1. B4N3P in P-6m2: PBE+D3(BJ) volume 10.7 Å³/atom
2. Li2ZnNbO4 in P-6m2: PET-OMat-S (machine-learned potential) volume 11.5 Å³/atom
3. Ge5Se2Te3 in R-3m, at a pressure of 2 GPa: DFT-PBEsol volume 23.2 Å³/atom
4. GeSiO4 in P6_3, ε_biax = -1.5% in the (0001) plane: DFT-PBE volume 16.6 Å³/atom
5. TaVSe4 in Cmmm: DFT-PBE volume 22.8 Å³/atom
6. SnSi2Ge3 in Cm: MACE-MPA-0 (machine-learned potential) volume 24.0 Å³/atom
7. ZrSiO4 in P2: rigid-ion Morse (force field) volume 17.0 Å³/atom; vs measured: ZrSiO4 (I41/amd): volume 10.91 Å³/atom (diffraction)
8. Ge7C in C2/m, ε_biax = +0.75% in the (001) plane: GFN1-xTB (tight binding) volume 21.4 Å³/atom